- AlB2-type zirconium boride: PBEsol volume per atom 10.1 Å³ per atom; vs expt.: volume 10.18 Å³/atom (diffraction)